Computed values

InAl3N4 [P3m1], -2.4% [0001] uniaxial strain; revPBE; calculated band gap 1.80 eV
InGaN2 [Cm]; PBE0@PBE; calculated band gap 1.89 eV [expt.: In0.5Ga0.5N (alloy, wurtzite, P63mc): band gap = 1.75 eV (film, 295 K, optical absorption)]
W2MoO9 [Cmmm], +1.5% isotropic strain within the (001) plane; DFT (PBEsol); calculated band gap 0.22 eV
wurtzite CdSe; HSE06 hybrid DFT; calculated band gap 1.57 eV [expt.: band gap = 1.8 eV (0 K)]
Sn4GeSi3 [R3m], (0001)-plane biaxial strain: +1%, cell clamped out of plane; DFT (PBEsol); calculated band gap 0.00 eV
InGa2AlAs4 [Pm]; DFT-LDA; calculated band gap 0.48 eV
CdZnGa4O8 [F-43m], lattice parameters set to CdZnIn4O8 values; r2SCAN+rVV10; calculated band gap 1.43 eV
Cd2B2O5 [P-1], +1% isotropic strain within the (010) plane; PBE+D3; calculated band gap 2.42 eV
TaNbC2 [P-6m2], +0.8% isotropic strain within the (0001) plane; DFT-LDA; calculated band gap 0.00 eV
MgHf2O5 [Cmcm]; LAK; calculated band gap 5.49 eV
In2AlAs3 [I-4m2], -2.4% isotropic strain within the (110) plane; HSE06@PBE; calculated band gap 0.76 eV
MnCo7 [P4/mmm]; DFT (PBEsol); calculated band gap 0.00 eV
MgCdNiO3 [Cmc21], lattice parameters set to MgCdZnO3 values; WC; calculated band gap 0.00 eV
GaAl3N4 [Pm], Pm ordered phase, 42% dissimilar pairs; HSE06@PBE; calculated band gap 4.71 eV [expt.: Al0.75Ga0.25N (alloy, wurtzite, P63mc): band gap = 5.25 eV (film, 300 K, deep-UV photoluminescence)]
SiO2 [P6322], -1.2% biaxial strain in the (0001) plane; HSE06@PBE; calculated band gap 7.28 eV [expt.: unstrained SiO2 (phase not stated): band gap = 9.0 eV (indirect)]
CdPbSSe [R3m]; rev-vdW-DF2; calculated band gap 0.63 eV